{"formula": "TiNH", "sg": "F4̄3m", "case": "+3% [001]/[110] shear strain", "xc": "PET-OMat-S (machine-learned potential)", "remark": "without LO-TO splitting", "highest optical phonon frequency at Γ [cm^-1]": 1149}
{"formula": "PdNiCu4", "sg": "P4/mmm", "xc": "GGA-PBEsol", "remark": "doubtful", "bulk resistivity × MFP, c direction [10⁻¹⁶ Ω m²]": 9.902}
{"formula": "beta-platinum(IV) oxide", "case": "-4.5% axial strain in the [001] direction", "xc": "AM05", "energy difference ΔE with respect to the unstrained lattice [meV per atom]": 23.75, "uniaxial stress σ (positive in tension) [GPa]": -15.02}
{"formula": "BiTe₃", "sg": "P4/mmm", "xc": "HSE06", "calculated band gap [eV]": 0.00}
{"formula": "LiBiTi₂O₆", "sg": "P4mm", "xc": "r²SCAN", "remark": "doubtful", "lattice parameter c [Å]": 4.520}
{"formula": "CdMgPt₂Al", "sg": "I4̄m2", "xc": "HSE06", "bulk modulus B [GPa]": 108}
{"formula": "AgInGeTe₃S", "sg": "P1", "xc": "GGA-PBEsol", "density [g/cm³]": 5.538, "average distance from each atom to its closest neighbor [Å]": 2.479, "lattice constant a [Å]": 6.129, "unit-cell parameter b [Å]": 6.216, "lattice parameter c [Å]": 6.991, "average distance d_avg from S to the 3 nearest atoms [Å]": 2.423}
{"formula": "CaCd₂Zn₂Te₅", "sg": "Imm2", "xc": "MVS", "calculated direct band gap [eV]": 2.461}
{"formula": "BeCd₃S₂Se₂", "sg": "R3m", "case": "in the unit cell of BeZn₃S₂Se₂", "xc": "HSE06", "calculated direct band gap [eV]": 2.504}
{"formula": "Cs2LaBiS4", "sg": "P2/m", "xc": "r²SCAN", "mean S-site bond distance (CN = 3) [Å]": 2.897}
{"formula": "CdAl₄As₄S", "sg": "R3m", "xc": "GGA-PBEsol", "softest optical mode frequency at q = 0 (negative if unstable) [cm^-1]": 39.76, "mean electronic dielectric constant ε∞": 8.888, "direction-averaged lattice contribution to the thermal conductivity at room temperature [W/m-K]": 16.33, "κL perpendicular to c at room temperature [W/m-K]": 20.87, "Tr(κL)/3 at room temperature with zero isotopic mass variance [W/m-K]": 16.54, "mean long-wavelength refractive index": 2.981}
{"formula": "SrMn₂Cl₆", "sg": "P3̄1m", "xc": "BEEF-vdW", "net spin moment [μB per atom]": 1.11}
{"formula": "BaCo₂Cu", "sg": "Cm", "xc": "HISS", "net spin moment [μB per atom]": 1.01}
{"formula": "SnSi₃O₈", "sg": "Cmmm", "case": "in the unit cell of GeSi₃O₈", "xc": "evGW0@r2SCAN", "calculated direct band gap [eV]": 7.792}
{"formula": "magnesium aluminum oxide spinel", "case": "+2% axial strain in the [110] direction", "xc": "GGA-PBEsol", "static dielectric constant ε0": 8.5, "lab value": "unstrained MgAl2O4 (spinel, Fd-3m): static permittivity = 8.5"}
{"formula": "VRu", "sg": "Cmmm", "xc": "GGA-PBEsol", "V/N [Å^3/atom]": 13.1, "lab value": "VRu (Pm-3m): volume = 13.37 Å³/atom (diffraction)"}
{"formula": "YAuF6", "sg": "R-3", "xc": "r²SCAN", "remark": "doubtful: it relaxed to a cell whose proportions differ from the given one's by over 8%", "heat of formation [eV per atom]": -2.56}
{"formula": "ScGaAl2N4", "sg": "Cm", "case": "-2% uniaxial strain along [001]", "xc": "DD-RSH-CAM", "calculated band gap [eV]": 4.89}
{"formula": "Ca4Pd", "sg": "Pm-3m", "xc": "HSE06", "density of states N(E) averaged over approximately EF ± 0.2 eV [states/eV per atom]": 0.585}
{"formula": "GaAl₂As₃", "sg": "P3m1", "case": "-1% (101̄0) biaxial strain", "xc": "HSE06", "calculated band gap [eV]": 1.99}
{"formula": "Ti₃W₃Ge₂Si", "sg": "P6̄2m", "xc": "r²SCAN", "heat of formation [eV per atom]": -0.42}
{"formula": "Rb₂NaTa₃O₉", "sg": "P3̄m1", "xc": "HISS+SOC", "calculated direct band gap [eV]": 4.524}
{"formula": "Ti₂CuPd₅", "sg": "I4/mmm", "case": "-3.6% (001) biaxial strain", "xc": "HSE06", "V/N [Å^3/atom]": 14.1}
{"formula": "BaRaTe6", "sg": "P-4", "xc": "HSE06", "remark": "doubtful: it includes the strain energy of another functional's geometry", "enthalpy of mixing ΔH_mix from the P4̄21m end members RaTe₃ and BaTe₃ [meV per atom]": 0.340}